Computed values

crystal  symmetry  system  experimental value  theory  remark  result
Cd2Zn3S5  Cm  neutral Zn vacancy (site 2 of 3), 30-atom cell  -  DFT-LDA  doubtful: the moment doesn't fit the electron count, so bands are partly filled on this k-mesh  total magnetic moment per cell 1.589 Bohr magnetons; largest local spin magnetic moment μ_spin 0.163 Bohr magnetons
PdNi  -  (100) film, about 13 Å thick ({111} on the underlying cubic axes), with Au for the outermost Pd  -  DFT (PBEsol)  -  density of states within about 0.2 eV of the Fermi energy 1.450 states/eV per atom; spin polarisation in the vicinity of the Fermi level -74.15 %; largest local spin magnetic moment μ_spin 0.792 Bohr magnetons
rutile VO₂  -  -  -  DFT (PBE)  -  density of states within about 0.2 eV of the Fermi energy 0.515 states/eV per atom; spin polarisation in the vicinity of the Fermi level 96.47 %; largest local spin magnetic moment μ_spin 0.839 Bohr magnetons
zinc-blende GaSb  -  -  longitudinal speed of sound = 4.26 km/s (298 K), transverse speed of sound = 2.52 km/s, Debye temperature = 266 K (zincblende, 300 K)  DFT (PBE)  doubtful: the k-mesh, or the interpolation on it, may be too coarse  polycrystalline longitudinal sound velocity 3.757 km s⁻¹; shear sound speed (polycrystalline) 2.023 km s⁻¹; θD^el 215.8 K
Ca2SeO  P4/mmm  -  -  MACE-MPA-0 (machine-learned potential)  -  volume per atom 20.9 Å^3/atom
(010)-oriented Zr₃WRu₂Si₃ surface  Amm2  17.7 Å film  -  DFT (PBEsol)  -  E_vac − EF 4.02 eV
Hf₃TiC₂N₂  P4mm  -  -  DFT (PBEsol)  -  calculated band-gap energy 0.00 eV
SnSiGe2  P3m1  neutral Si interstitial, 36-atom cell, from the pure elements  -  PET-OMat-S (machine-learned potential)  -  ΔEf 2.14 eV
diamond cubic Si  Fd-3m  neutral Si vacancy, 32-atom cell, from the pure elements  Si (diamond, Fd-3m): vacancy formation energy = 3.85 eV  PET-OMat-S (machine-learned potential)  -  ΔEf 3.72 eV
AgNiIn  I4mm  (100) surface, 7.9 Å film  -  DFT (PBEsol)  -  average nearest-neighbor distance 2.590 Å; film thickness t from the outermost nuclear positions 6.586 Å; smallest interatomic separation 2.525 Å
BaSrHf₂O₆  Cmmm  -  -  MACE-MPA-0 (machine-learned potential)  -  incompressibility 154 GPa
TiO₂  Pnma  N dopant on an O site (2-fold site), 1 in 16  -  WC  -  total magnetic moment per cell 1 Bohr magnetons; largest local spin magnetic moment μ_spin 0.781 Bohr magnetons
(10-10)-oriented wurtzite InP surface  -  14.2 Å film  InP (P63mc): band gap = 1.42 eV (nanostructure, 300 K, photoluminescence)  HSE06@PBE  -  calculated band-gap energy 1.73 eV
(010)-oriented SiGe surface  Amm2  5.9 Å film, hydrogen-capped  -  DFT (r2SCAN)  doubtful: it includes the strain energy of another functional's geometry  surface energy γ relative to the bulk crystal and gas-phase H₂ 0.221 J/m2
(100)-oriented TaAs₂ surface  C2/m  12.2 Å film  -  DFT (PBEsol)  -  average nearest-neighbor distance 2.605 Å; film thickness t from the outermost nuclear positions 10.58 Å; smallest interatomic separation 2.507 Å
(110)-oriented alpha-Sn surface  Fd-3m  4.7 Å film, hydrogen-capped  -  DFT (PBE)  -  electron affinity (EA) 3.75 eV
InGaAs₂  P3m1  -  Ga0.5In0.5As (alloy): band gap = 0.8 eV (polycrystal, 100 K, direct, n = 5e16 to 2.5e18 cm-3, photoconductivity)  HSE06+D3(BJ)  -  calculated band-gap energy 0.16 eV
melonite (NiTe₂)  -  (10-10) face, 10.0 Å film  -  DFT (PBEsol)  -  average nearest-neighbor distance 2.504 Å; film thickness t from the outermost nuclear positions 8.631 Å; smallest interatomic separation 2.500 Å
PbBr₂  R-3m  freestanding sheet, 1 layer  bulk PbBr2 (Pnma): band gap = 4.23 eV (from exciton spectrum)  HSE06@PBE  -  calculated band-gap energy 3.65 eV
(110)-oriented B2 ScAg surface  -  9.6 Å film  -  DFT (PBEsol)  -  average nearest-neighbor distance 2.827 Å; film thickness t from the outermost nuclear positions 7.257 Å; smallest interatomic separation 2.807 Å
(0001)-oriented A-type Sc₂O₃ surface  -  5.5 Å film  -  PET-MAD-S 1.6+D3(BJ) (machine-learned potential)  -  γ_surf 0.88 J/m2
SrH2  Fm-3m  (111) surface, 6.8 Å film  -  PET-OMAD-S (machine-learned potential)  -  γ_surf 0.36 J/m2
smithsonite (ZnCO₃)  -  -  -  PBE0  -  calculated largest energy gap near the Fermi level 6.535 eV; calculated E_gap (HOMO-LUMO) 6.535 eV
Hf₃ZrO₈  Pmm2  neutral Hf vacancy (site 2 of 2), 24-atom cell  -  DFT (PBEsol)  -  largest local spin magnetic moment μ_spin 0.434 Bohr magnetons
(110)-oriented Zr₅Te₄ surface  I4/m  7.6 Å film  -  DFT (PBEsol)  -  γ_surf 0.58 J/m2
WReSe₄  Cm  -  -  PBE+D3(BJ)  -  volume per atom 19.7 Å^3/atom
InTe  I4/mcm  Ga dopant on an In site (10-fold site), 1 in 16  -  optB88-vdW  doubtful: it includes the strain energy of another functional's geometry  substitution energy E_sub 0.28 eV
Ge3Si3N8  R-3m  neutral Ge-on-Si antisite (6-fold site), 28-atom cell, from the pure elements  -  PET-MAD-S 1.6 (machine-learned potential)  -  ΔEf 2.57 eV
In₃P₂As  I-4m2  -  -  PET-OMat-S (machine-learned potential)  -  wavenumber of the lowest-lying optical phonon at the Brillouin zone centre (negative if imaginary) 55.50 cm⁻¹
(100)-oriented In₃PAs₂ surface  Imm2  8.5 Å film  -  AM05  doubtful: it includes the strain energy of another functional's geometry  γ_surf 0.51 J/m2
La2Ni2In  P4/mbm  -  -  DFT-LDA  -  density of states within about 0.2 eV of the Fermi energy 0.673 states/eV per atom
Zn₂SSe  R3m  neutral S vacancy, 28-atom cell  -  DFT (PBEsol)  -  mean outward displacement of first-shell atoms from the defect site -0.209 Å; largest atomic shift in the host crystal 0.695 Å